Calculated properties

## In2Si2O7 (space group C2/m)
r²SCANh results
formation energy from the elements: -2.53 eV atom⁻¹

## MgSbS2Cl (space group C2/m)
a hybrid's calculation of manganese's light (HSE06 ΔSCF on r²SCAN+U's structure, scaled to measurement) results
emission energy Eem of Mn²⁺: 1.915 eV